First-principles data

| Formula | Symmetry | System | lab value | Method | Remark | Result |
|---|---|---|---|---|---|---|
| BaPbHf2O6 | P4/mmm | (001) plane strained biaxially by -4.5%, remaining dimensions unchanged | - | PBEsol | without LO-TO splitting | ω_max(Γ) 778 cm⁻¹ |
| ordered Sn0.5Si0.5O2 | C2 | biaxial ε∥ = +1.2%, (010) plane | - | PBE | - | average electron effective mass 0.64 m_e |
| wurtzite CuBr | - | - | a = 4.06, c = 6.66 Å (wurtzite, 298 K); CuBr (F-43m): density = 5 g/cm³ | PBE | - | unit-cell parameter a 4.038 Å; lattice constant c 6.647 Å; density ρ 5.075 g/cm³; mean nearest-neighbour distance 2.475 Å |
| AuAl4 | Ccce | - | - | PBEsol | - | average volume per atom 17.9 Å3/atom |
| bcc Fe | Im-3m | - | bulk modulus = 168 GPa | r2SCAN | - | B0 183 GPa |
| YLuO3 | P-3m1 | - | - | LDA (VWN) | - | calculated minimum direct band gap 4.179 eV |
| ordered W0.5Mo0.5N | Cc | - | - | r2SCAN | - | electronic DOS in a window of about ±0.4 eV centered on the Fermi energy 0.315 states/eV per atom |
| RuRhCo2 | P4/mmm | - | - | PBEsol | - | density ρ 11.26 g/cm³; mean nearest-neighbour distance 2.546 Å; unit-cell parameter a 3.663 Å; lattice constant c 3.537 Å; mean Co-site bond distance (CN = 8) 2.546 Å |
| 2H-SiC | P63mc | biaxial ε∥ = -0.75%, (0001) plane | - | EDIP (force field) | - | lowest optical-branch frequency at the BZ center (negative for an imaginary mode) 306.5 cm⁻¹ |
| W3Nb2 | Fmmm | - | - | PET-OMAD-S (machine-learned potential) | - | formation energy from the elements -0.01 eV atom⁻¹ |
| AgNO3 | R3c | - | AgNO3 (Pbca): volume = 12.97 Å³/atom (diffraction) | MACE-MPA-0+D3(BJ) (machine-learned potential) | doubtful: it relaxed to a cell whose proportions differ from the given one's by over 8% | average volume per atom 13.0 Å3/atom |
| high quartz (SiO2) | - | - | SiO2 (phase not stated): band gap = 9.0 eV (indirect) | PBEsol | - | calculated band gap 5.49 eV |
| chlorargyrite (AgCl) | - | biaxial ε∥ = +3%, (110) plane | unstrained AgCl (Fm-3m): volume = 21.33 Å³/atom (diffraction) | GFN1-xTB (tight binding) | - | average volume per atom 22.0 Å3/atom |
| ZrSSe | - | sheet, constrained to the TiSSe lattice | - | HSE06 | doubtful: this k-mesh is coarse for a metal | work function Φ 5.37 eV |
| AlCl3 | - | sheet, biaxially strained in plane by +1% | - | HSE06@PBE | - | calculated minimum direct band gap 6.976 eV |
| GaAl2Sb3 | I-4m2 | - | - | r2SCAN | - | directionally averaged hole effective mass (harmonic mean) 0.153 m_e; Voigt–Reuss–Hill shear modulus 33.16 GPa; polycrystalline Young's modulus (Hill) 82.89 GPa; C11 105.6 GPa; C12 21.72 GPa |